Computed values

MEAM (force field) gives trigonal Fe₂Ni (P-3m1) (ε_biax = +0.75% in the (10-10) plane) a volume of 11.7 Å³/atom.
GFN1-xTB (tight binding) gives trigonal Al₆AsP₅ (P3m1) a volume of 21.5 Å³/atom.
DFT (PBE) gives orthorhombic tridymite (silica) (C222₁) (ε_[100] = +1.5%, uniaxial) a volume of 16.0 Å³/atom. Experiment gives unstrained SiO2 (C2221) a volume of 15.08 Å³/atom (diffraction).
DFT (PBE) predicts that hexagonal Co₄PSn (P-6m2) has a volume of 12.2 Å³/atom.
PET-OMAD-S (machine-learned potential) predicts that monoclinic Ge₃Si₅Ta₂W₂ (Pm) (ε_[001] = +3.6%, uniaxial) has a volume of 14.8 Å³/atom.
DFT (PBEsol) predicts that Ge2SeTe (R-3m) has a volume of 23.6 Å³/atom.
MACE-MPA-0 (machine-learned potential) gives triclinic B₂ClLaO₄ (P-1) (8 GPa) a volume of 12.5 Å³/atom. As measured, B2ClLaO4 (P-1) at ambient pressure has a volume of 13.53 Å³/atom (diffraction).
PBEsol+D3 predicts that cubic indium arsenide (F-43m) (ε_biax = -3% in the (001) plane) has a volume of 27.3 Å³/atom. In the lab, unstrained InAs (F-43m) shows a volume of 27.79 Å³/atom (diffraction).
rev-vdW-DF2 predicts that rhombohedral sulfur (S) (R-3) has a volume of 22.5 Å³/atom. Experimentally, S (R-3) has a volume of 23.56 Å³/atom (183 K, diffraction).
DFT (PBE) predicts that trigonal MgS₂SeZn₂ (P3m1) (ε_biax = -3% in the (0001) plane) has a volume of 21.4 Å³/atom.
PW91 gives hexagonal NaZn₂ (P6/mmm) a volume of 18.6 Å³/atom.
MACE-MPA-0+D3(BJ) (machine-learned potential) predicts that rhombohedral Cl₂LaS₂Sc (R3m) (6 GPa) has a volume of 21.7 Å³/atom.
PBE+D3(BJ) predicts that hexagonal tungsten sulfoselenide (WSeS) (P-6m2) has a volume of 18.6 Å³/atom.
MACE-MPA-0+D3(BJ) (machine-learned potential) gives Ba2TiPbO6 (P4/mmm) a volume of 14.4 Å³/atom.
PBE+D3(BJ) predicts that rhombohedral GaInTe₂ (R3m) has a volume of 32.3 Å³/atom.
PET-OMat-S (machine-learned potential) gives wurtzite indium nitride (P6₃mc) (ε_biax = -3% in the (10-10) plane) a volume of 15.5 Å³/atom. In the lab, unstrained InN (P63mc) shows a volume of 15.39 Å³/atom (diffraction).